Simulation summary

* hafnium zirconium niobium germanide (HfZrNb2Ge2) [I4mm, No. 107]: r2SCAN average volume per atom 18 A^3/atom
* InGaAlVAs4 [Pm], +0.8% uniaxial strain along [100]: SevenNet-0 (machine-learned potential) average volume per atom 25 A^3/atom
* HfIrCoIn [Imm2]: HSE06 average volume per atom 16 A^3/atom
* lanthanum gallium carbide (La3GaC) [Pm-3m, No. 221]: PBEsol average volume per atom 27 A^3/atom
* potassium gold oxide (KAuO2) [C2/m, No. 12]: r2SCAN+rVV10 average volume per atom 16 A^3/atom; vs measured: KAuO2 (Pmmm): volume 15.75 Å³/atom (diffraction)
* TiIrRhAl6 intermetallic [P4mm, No. 99]: r2SCAN average volume per atom 18 A^3/atom
* silver strontium antimonide (Ag4SrSb2) [R-3m, No. 166]: MS-B86bl average volume per atom 24 A^3/atom; vs measured: volume 23.19 Å³/atom (295 K, diffraction)
* CdCu2GeSe3Te [Cm, No. 8]: PBEsol average volume per atom 24 A^3/atom